Simulation summary

2H-WSe2 in P63/mmc, -4.5% biaxial strain in the (0001) plane, other dimensions held
functional: PBE+D3(BJ)
min. optical phonon freq. at Γ (imag. as negative): 33.30 1/cm
mean high-frequency relative permittivity: 14.05
long-wavelength refractive index n$_{∞}$ averaged over polarisation directions: 3.748
expt.: unstrained WSe2 (P63/mmc): refractive index = 4.5

rhombohedral AlInO$_{3}$ in #155
functional: SevenNet-0 (machine-learned potential)
min. optical phonon freq. at Γ (imag. as negative): 140.0 1/cm

hexagonal TaC in #186, P63mc configuration 2 prior to optimization
functional: DFT (PBE)
remark: doubtful: it includes the strain energy of another functional's geometry
E$_{f}$: -0.09 eV per atom
expt.: TaC (Fm-3m): formation enthalpy = -146.5 kJ/mol (298 K)

tetragonal Cr$_{2}$FeRuN in #123, -1% biaxial strain parallel to (110)
functional: optB88-vdW
density of states within about 0.2 eV of the Fermi energy: 1.175 states/eV per atom

MoReSe4, sheet
functional: DFT (PBEsol)
average nearest-neighbour interatomic distance: 2.501 Å
thickness between the outermost atoms: 3.587 Å
cell parameter a: 3.184 Å
lattice parameter b: 5.677 Å
mean Se-site bond distance (CN = 3): 2.523 Å

InCr$_{3}$O$_{4}$Cl$_{4}$, sheet
functional: HSE06 hybrid DFT
largest on-site spin moment: 2.919 μ_B

tetragonal LaYSc$_{2}$O$_{6}$ in #123, using the LaYFe$_{2}$O$_{6}$ cell parameters
functional: DFT (PBE)
average nearest-neighbour interatomic distance: 2.066 Å
mean Sc-site bond distance (CN = 6): 1.912 Å

orthorhombic Ba$_{3}$HfTi$_{2}$O$_{9}$ in #38
functional: HSE06 hybrid DFT
calculated band-gap energy: 4.08 eV

monoclinic Na$_{2}$CO$_{3}$
functional: mBJ
effective mass of electrons: 3.44 m_0

MgCdZn2Te4 in Cm
functional: PW91
effective mass of electrons: 0.10 m_0

trigonal ZrSi$_{5}$C$_{6}$ in #156
functional: DFT-LDA
effective mass of electrons: 0.76 m_0

orthorhombic BPO$_{4}$ in #23
functional: PBE+D3(BJ)
average volume per atom: 11.7 Å³ per atom
expt.: BPO4 (P3121): volume = 9.48 Å³/atom (diffraction)

trigonal Zr$_{2}$HfO$_{6}$ in #164, at 10 gigapascals
functional: DFT (PBE)
cell parameter a: 3.567 Å
lattice parameter c: 8.738 Å
density ρ: 7.881 g/cm3
average nearest-neighbour interatomic distance: 2.181 Å
shortest O nearest-neighbour distance: 2.175 Å
maximum first-shell bond length around oxygen: 2.191 Å

InScSTe$_{2}$, sheet
functional: HSEsol
calculated band-gap energy: 0.76 eV

rhombohedral NaLiClBr in #160, -2.25% axial strain along [0001] at fixed cross-section
functional: MS2
remark: doubtful
hole effective mass (harmonic mean over directions): 1.109 m_0

tetragonal Cr$_{2}$P in #141
functional: PET-OMat-S (machine-learned potential)
average volume per atom: 12.6 Å³ per atom
expt.: Cr2P (Imm2): volume = 12.10 Å³/atom (diffraction)

TaPI in P-6m2
functional: r2SCAN+D3(BJ)
density of states within about 0.4 eV of the Fermi energy: 0.543 states/eV per atom

W2MoSi6 in C222, +0.8% biaxial strain in the (100) plane
functional: r2SCAN meta-GGA
cell parameter a: 4.565 Å
lattice parameter b: 8.004 Å
lattice parameter c: 6.652 Å
density ρ: 8.637 g/cm3
average nearest-neighbour interatomic distance: 2.573 Å
shortest Mo nearest-neighbour distance: 2.583 Å

orthorhombic In$_{3}$GaAsBi$_{3}$ in #25
functional: DFT-LDA
remark: doubtful: it includes the strain energy of another functional's geometry
E$_{f}$: 0.01 eV per atom

Cd2AsI in R-3m
functional: DFT-LDA
remark: without LO-TO splitting
ω$_{max}$(Γ): 140 1/cm

monoclinic TiSiO$_{4}$ in #5, +0.5% biaxial strain parallel to (001)
functional: rigid-ion Morse (force field)
ΔE vs. the undeformed cell: 0.610 meV atom⁻¹
mean biaxial stress (tension positive): 0.978 GPa

rhombohedral ordered AlAs$_{0.75}$Sb$_{0.25}$ in #160, +1% biaxial strain parallel to (0001)
functional: PET-OMAD-S (machine-learned potential)
ΔE vs. the undeformed cell: 1.962 meV atom⁻¹
mean biaxial stress (tension positive): 1.274 GPa

rhombohedral Pb$_{2}$HfTiO$_{6}$ in #160
functional: SCAN
remark: doubtful: it includes the strain energy of another functional's geometry
E$_{f}$: -2.68 eV per atom

SnS in Pnma, -0.8% biaxial strain in the (010) plane
functional: HSE06 hybrid DFT
remark: doubtful: the k-points may have missed a band edge, or a crossing of bands
calculated band-gap energy: 1.12 eV
expt.: unstrained SnS (Pnma): band gap = 1.07 eV

KLiTe2 in P63/mmc, at 1.5 GPa
functional: PBE+D4
average volume per atom: 31.4 Å³ per atom

trigonal FePt$_{5}$ in #164
functional: DFT (PBE)
density ρ: 18.85 g/cm3
average nearest-neighbour interatomic distance: 2.703 Å
cell parameter a: 2.770 Å
lattice parameter c: 13.67 Å
mean Pt-site bond distance (CN = 12): 2.792 Å

cubic Sn$_{2}$AlBiO$_{6}$ in #225
functional: SevenNet-l3i5 (machine-learned potential)
average volume per atom: 13.1 Å³ per atom

InGa2Al3As6 in P31m
functional: r2SCAN meta-GGA
incompressibility: 72 GPa

trigonal Ga$_{2}$BAs$_{3}$ in #156, (0001)-plane biaxial strain: +2%, cell clamped out of plane
functional: DFT (PBE)
min. optical phonon freq. at Γ (imag. as negative): 56.91 1/cm

monoclinic Ag$_{2}$CuSn in #6, -1.6% uniaxial deformation along [010]
functional: rev-vdW-DF2
density of states within about 0.4 eV of the Fermi energy: 0.260 states/eV per atom

trigonal In$_{2}$GaAlSb$_{4}$ in #156, (11$\bar{2}$0)-plane biaxial strain: -3.6%, cell clamped out of plane
functional: TPSS
calculated band-gap energy: 0.00 eV

MoRe6Co in P-6m2
functional: WC
remark: doubtful: the average over energy may be far from the value at the Fermi level itself, and can even change the other way
density of states within about 0.2 eV of the Fermi energy: 0.839 states/eV per atom